DFT results

GGA-PBEsol gives RuCuAl2 in P4/mmm a density of 6.944 g/cm³, a mean distance to the nearest neighbour of 2.562 Å, a lattice constant a of 3.039 Å, a lattice constant c of 5.660 Å and a mean distance from the Cu site to its 8 nearest neighbours of 2.596 Å.
PBE+D2 gives NaCl-type CuI a calculated band gap of 0.00 eV. In experiments on CuI (F-43m), the band gap is 2.95 eV (298 K).
DFT-LDA gives Hg2Zn3S3Se2 in R3m a formation energy of -0.56 eV per atom.
DFT-LDA gives Ba2PbAs2 in Cmc21 a calculated band gap of 0.17 eV.
GGA-PBEsol gives BaSrZrSnO6 in F-43m a lattice constant a of 8.242 Å, a density of 6.298 g/cm³, a mean distance to the nearest neighbour of 2.226 Å, a shortest distance from Zr to its first shell of neighbours of 2.068 Å and a longest distance from Zr to its first shell of neighbours of 2.068 Å.
MACE-MPA-0 (machine-learned potential) gives Ta2Nb3C2N3 in Amm2 (biaxially strained by +2.4% in the (001) plane) a volume of 11.6 Å³ per atom.
GGA-PBEsol gives ZrWSi4 in F222 a density of 7.307 g/cm³, a mean distance to the nearest neighbour of 2.549 Å, a lattice constant a of 4.808 Å, a lattice constant b of 8.460 Å, a lattice constant c of 8.658 Å and a mean distance from the Zr site to its 14 nearest neighbours of 2.876 Å.
GGA-PBE gives FeB-type TiSi a density of states within about 0.2 eV of the Fermi level of 0.284 states/eV per atom.
r²SCAN predicts that YGa4N5 in R-3m (on the lattice of YSc4N5) has a calculated band gap of 0.62 eV.
PET-OMat-S (machine-learned potential) predicts that ordered Hf0.5Ti0.5W2 in F-43m has a volume of 17.9 Å³ per atom.
r2SCAN+rVV10 predicts that CdCl2-type MnCl2 (remark: not the ground state) has a calculated band gap of 2.72 eV.
PBE+D3(BJ) predicts that SF4 in P2_12_12_1 (remark: doubtful) has an electron effective mass of 5.68 electron masses.
MACE-MPA-0+D3(BJ) (machine-learned potential) predicts that wurtzite HgSe has a shear modulus (Hill average) of 9.63 GPa, a Young's modulus (Hill average) of 26.93 GPa, an elastic constant C11 of 56.53 GPa, an elastic constant C12 of 41.21 GPa, an elastic constant C13 of 32.50 GPa and an elastic constant C33 of 72.41 GPa. Experiment gives HgSe (F-43m) a shear modulus of 14.8 GPa (isotropic average of measured elastic constants).
r²SCAN predicts that ZrNbW2N4 in Pmm2 (biaxially strained by -0.5% in the (001) plane) has a density of states within about 0.2 eV of the Fermi level of 0.237 states/eV per atom, an energy relative to the unstrained cell of 1.211 meV/atom and a mean in-plane stress, positive in tension of -3.410 GPa.
GGA-PBEsol gives Hf3ZrO8 in P-42m (-3.6% biaxial strain in the (001) plane) a lattice constant a of 4.854 Å, a lattice constant c of 5.242 Å, a density of 10.15 g/cm³, a mean distance to the nearest neighbour of 2.022 Å, a shortest distance from Zr to its first shell of neighbours of 2.041 Å and a longest distance from Zr to its first shell of neighbours of 2.041 Å.
optB88-vdW predicts that Mg2CuGeO4 in Cm (uniaxial strain ∥ [001]: +1.5%) has a volume of 10.7 Å³ per atom.